Simulation summary

According to rVV10, MnTe2 (P-3m1) has a bulk modulus of 36 GPa. Experimentally, MnTe2 (Pa-3) has a bulk modulus of 34.6 GPa (high-pressure neutron powder diffraction). According to SevenNet-0 (machine-learned potential), hexagonal Zr₄GaO₂S (P6̄m2, No. 187) has a bulk modulus of 142 GPa. According to PBEsol, Mn2RuAl3 (P4/mmm) has a bulk modulus of 165 GPa. At the PBEsol level, orthorhombic Cs₄H₃Br (Pmmm, No. 47) shows a bulk modulus of 11 GPa.